DFT-PBEsol run on KC8 (space group P6/mmm) finished: crystallographic density D_x = 2.009 g/cc, mean NN distance = 1.604 Å, a-axis lattice constant = 4.969 Å, lattice constant c = 5.225 Å, average of the 12 shortest interatomic distances from the K site = 2.981 Å
DFT-PBE run on Cr₃FeSi₄ (space group R3), +3.6% (0001) biaxial strain, out-of-plane dimension fixed (remark: doubtful) finished: E_strained − E_unstrained = 41.30 meV atom⁻¹
GW (G0W0@PBE) run on SnPbO₃ (space group Amm2) finished: theoretical direct band gap = 4.314 eV; vs lab value: SnPbO3 (Fd-3m): band gap 2.8 eV (powder, UV-vis diffuse reflectance)
revPBE+D3(BJ) run on MgGeO₃ (space group P4mm), under an applied pressure of 1 GPa finished: atomic volume = 11.2 A^3/atom; vs lab value: MgGeO3 (C2/c) at ambient pressure: volume 10.88 Å³/atom (293 K, diffraction)
DFT-PBE run on Cs₂O (space group R-3m), under biaxial strain of -3% in the (0001) plane finished: wavenumber of the lowest-lying optical phonon at the Brillouin zone centre (negative if imaginary) = 47.80 cm-1
PET-OMAD-S (machine-learned potential) run on Cu (space group Fm-3m), under biaxial strain of +3% in the (110) plane finished: E_strained − E_unstrained = 15.72 meV atom⁻¹, average of the two in-plane principal stresses (tension taken as positive) = 7.210 GPa
HSE06@PBE run on Hf₂ZrS₂Se₄, 2D form finished: VBM depth below vacuum = 6.27 eV
DFT-PBEsol run on TiTe2, sheet finished: wavenumber of the lowest-lying optical phonon at the Brillouin zone centre (negative if imaginary) = 94.54 cm-1
DFT-PBEsol run on Cu₃Ni (space group I4/mmm), uniaxial strain ε = +2% along [100] finished: ⟨v_F⟩ = 5.650 10⁵ m/s, E_strained − E_unstrained = 1.447 meV atom⁻¹, uniaxial stress (tension positive) = 2.259 GPa
DFT-PBE run on In₄TeSe₂S (space group Cm) finished: theoretical direct band gap = 0.506 eV
SevenNet-l3i5 (machine-learned potential) run on R-Nb₂O₅, uniaxial [010] strain of +1.5%, laterally clamped finished: E_strained − E_unstrained = 2.799 meV atom⁻¹, uniaxial stress (tension positive) = 4.036 GPa
WC run on double perovskite Ba₂ZnOsO₆ finished: DOS within ~0.2 eV of E_F = 0.482 states/eV per atom, spin polarization P close to the Fermi level = 87.71 %, max. atomic spin moment m_s = 1.007 μ_B
RPBE run on Ba₆AgIn (space group P-6m2), under an applied pressure of 1.5 GPa finished: DOS within ~0.2 eV of E_F = 1.254 states/eV per atom
GFN1-xTB (tight binding) run on ordered WS₀.₅Se₁.₅ (space group P-3m1), 20% unlike-species pairs, P-3m1 ordering finished: atomic volume = 18.3 A^3/atom
DFT-r2SCAN run on Si₃C₅ (space group P-43m), under biaxial strain of -2.25% in the (001) plane finished: theoretical direct band gap = 1.516 eV
WC run on RbHgSe (space group Cmcm) finished: heat of formation = -0.51 eV atom⁻¹